We ran hybrid DFT (HSE06) on Ni2 Sc3 Zn1 in #123 (-1.2% (100) biaxial strain) and found that its lowest optical-branch frequency at the BZ center (negative for an imaginary mode) is 88.06 cm⁻¹. When Hf3 Pd1 in #123 is calculated with HSE12s, the bulk modulus K is 121 GPa. When Mg1 O2 Zn1 in #164 (-0.5% [0001] uniaxial strain) is calculated with DD-r2SCANH, the calculated bandgap energy is 4.87 eV. Experimentally, Mg1 O2 Zn1 (alloy, P63mc) has a band gap of 4.5 eV (film). When Nb8 Tl1 in #69 (at the lattice parameters of Nb8Al) is calculated with DFT-PBEsol, the average DOS within approximately ±0.2 eV of the Fermi level is 0.880 states/eV per atom. When Al1 Cl6 In2 Li1 in #225 is calculated with DFT-PBEsol, the orientationally averaged effective hole mass (harmonic average) is 0.781 mₑ, the Voigt–Reuss–Hill shear modulus is 15.66 GPa, the Young's modulus (Voigt–Reuss–Hill average) is 40.19 GPa, the single-crystal elastic constant C11 is 50.39 GPa and the single-crystal elastic constant C12 is 21.22 GPa. We ran DFT (r2SCAN) on H1 In1 O3 Sr2 in #107 and found that its lowest optical-branch frequency at the BZ center (negative for an imaginary mode) is -53.49 cm⁻¹, its mean high-frequency relative permittivity is 3.773, its isotropically averaged refractive index n(λ → ∞) is 1.942 and its birefringence n∥ − n⊥ relative to the optic axis is 0.014. We ran BEEF-vdW on LiYPdSn in F-43m (remark: doubtful: the gap is so narrow that the bands may be inverted) and found that its orientationally averaged effective hole mass (harmonic average) is 0.236 mₑ. When Ge1 O6 Sc2 Zn1 in #146 is calculated with DFT (r2SCAN), the calculated minimum direct energy gap is 4.182 eV. We ran AM05 on Cr5 W3 in #123 (at the lattice parameters of V3Cr5) and found that its average DOS within approximately ±0.2 eV of the Fermi level is 0.570 states/eV per atom. When Ge3Si2 in R-3m (+1.5% biaxial strain in the (0001) plane) is calculated with GFN1-xTB (tight binding), the energy difference ΔE with respect to the unstrained lattice is 4.858 meV per atom and the mean in-plane normal stress in the tension-positive convention is 2.161 GPa. We ran HISS+SOC on Cu1 Ge2 La2 Ni1 in #187 and found that its calculated bandgap energy is 0.00 eV. We ran hybrid DFT (HSE06) on Au2 Ge1 Hg1 Te4 in #121 (+0.5% [100] uniaxial strain) and found that its energy difference ΔE with respect to the unstrained lattice is 0.073 meV per atom and its longitudinal stress in uniaxial tension (+) or compression (−) is 0.154 GPa. When CdAt2 in P42/nmc is calculated with HSE06+D3, the largest normal-mode wavenumber at the simulation cell's Brillouin-zone center is 153.1 cm⁻¹. When auricupride (AuCu3) is calculated with HISS, the calculated bandgap energy is 0.00 eV. When it is measured, the band gap is 0 eV (a metal, no gap). When Al3 Ga1 P3 Sb1 in #160 is calculated with r2SCAN+D3(BJ), the volume is 22.2 A^3/atom. We ran LC-ωPBE on Al1 Sb1 Te1 Zn1 in #160 (+2% [1-100] uniaxial strain) and found that its calculated bandgap energy is 6.23 eV. We ran hybrid DFT (HSE06) on Mo1 Si8 Ti1 W2 in #65 and found that its volume is 13.4 A^3/atom. We ran DFT (r2SCAN) on Mo3 W1 in #12 and found that its average DOS within approximately ±0.4 eV of the Fermi level is 0.564 states/eV per atom. We ran hybrid DFT (HSE06) on In4 N3 Sb1 in #160 and found that its average DOS within approximately ±0.2 eV of the Fermi level is 0.155 states/eV per atom. We ran hybrid DFT (HSE06) on Ag2MgGeSeTe3 in Cm and found that its calculated minimum direct energy gap is 0.808 eV and its orientationally averaged effective hole mass (harmonic average) is 0.268 mₑ. We ran DFT-PBEsol on beta-BaZrF6 (remark: without LO-TO splitting) and found that its highest Γ-point phonon frequency is 549 cm⁻¹. When FePd in I41/amd (+1% biaxial strain in the (001) plane) is calculated with DFT (r2SCAN), the magnetic moment per atom is 1.76 Bohr magnetons per atom. In the lab, unstrained Fe0.5Pd0.5 (alloy, Fm-3m) shows a saturation moment per atom of 1.586 μB. We ran hybrid DFT (HSE06) on Ag2 Al1 Y3 in #123 and found that its volume is 24.0 A^3/atom. When TiCuAl in Immm is calculated with PET-OMAD-S (machine-learned potential), the Voigt–Reuss–Hill shear modulus is 54.72 GPa, the Young's modulus (Voigt–Reuss–Hill average) is 142.2 GPa, the ν (Hill average) is 0.300, the speed of sound (longitudinal, polycrystalline) is 5.962 km/s, the transverse acoustic velocity vT in polycrystalline form is 3.189 km/s and the Debye temperature from elastic constants is 437.5 K.